* ZrWSn2Se3S5 (space group P1): r²SCAN (remark: doubtful: the cells may differ in a second way, such as a distortion that only some of them made, so their differences needn't come from the stated change) highest zone-centre vibration of the computed cell 381.1 cm⁻¹
* TiW2TaSi4 (space group Pmm2): LDA (remark: doubtful: it includes the strain energy of another functional's geometry) energy of formation -0.28 eV per atom
* BaSrGa2 (space group P4/mmm): PET-MAD-S 1.6 (machine-learned potential) shear modulus (Hill average) 22.02 GPa, Young's modulus (Hill average) 53.66 GPa, elastic constant C11 51.02 GPa, elastic constant C12 20.82 GPa, elastic constant C13 20.60 GPa, elastic constant C33 60.40 GPa
* Fe6Ga3AlV2 (space group Immm): PBEsol volume 11.3 Å³ per atom
* CrNi4 (space group I4/m): r²SCAN volume 10.5 Å³ per atom
* PdB (space group P-3m1): LDA volume 10.6 Å³ per atom
* PdCu (space group R-3m): PBEsol density of states within about 0.4 eV of the Fermi level 0.575 states/eV per atom, shear modulus (Hill average) 70.81 GPa, Young's modulus (Hill average) 188.4 GPa, highest zone-centre vibration of the computed cell 254.1 cm⁻¹, energy relative to the CsCl type structure 25.18 meV/atom, Poisson's ratio (Hill average) 0.331
* La3O4I (space group P4/mmm): PET-MAD-S 1.6 (machine-learned potential) bulk modulus 65 GPa
* Sr2NiZnN (space group P4/mmm): PBEsol density of states within about 0.2 eV of the Fermi level 0.683 states/eV per atom, shear modulus (Hill average) 33.28 GPa, Young's modulus (Hill average) 84.91 GPa, elastic constant C11 109.0 GPa, elastic constant C12 16.20 GPa, elastic constant C13 34.40 GPa
* wolframite-type NiMoO4, [100] axis strained uniaxially by +2.4%: HSEsol (remark: not the ground state) largest spin moment on one atom 1.729 μB, energy relative to the unstrained cell 3.076 meV/atom, uniaxial stress, positive in tension 4.080 GPa [measured: unstrained NiMoO4 (C2/m): ordered moment = 1.62 μB (for Ni, 1.5 K, neutron powder diffraction)]
* Ti8NbVCo2 (space group I4/mmm): HSEsol+SOC calculated band gap 0.00 eV
* PbMgS2 (space group R-3m): PBEsol (remark: doubtful) mean electronic relative permittivity 9.114, long-wavelength refractive index (mean over directions) 3.019
* BaLaTi2O6 (space group P4/mmm): LDA density of states within about 0.2 eV of the Fermi level 0.265 states/eV per atom
* MgZn4SSe4 (space group I-4m2), [001] axis strained uniaxially by -1%: PBEsol lowest optical phonon at the zone centre (negative if imaginary) 46.58 cm⁻¹
* PbHgS2 (space group Amm2): rVV10 calculated band gap 0.00 eV
* MgCdHg2S4 (space group I-42m): HISS elastic constant C13 56.58 GPa, elastic constant C33 77.02 GPa, elastic constant C44 28.77 GPa, Poisson's ratio (Hill average) 0.361, longitudinal speed of sound in a polycrystal 4.008 km/s, transverse speed of sound in a polycrystal 1.870 km/s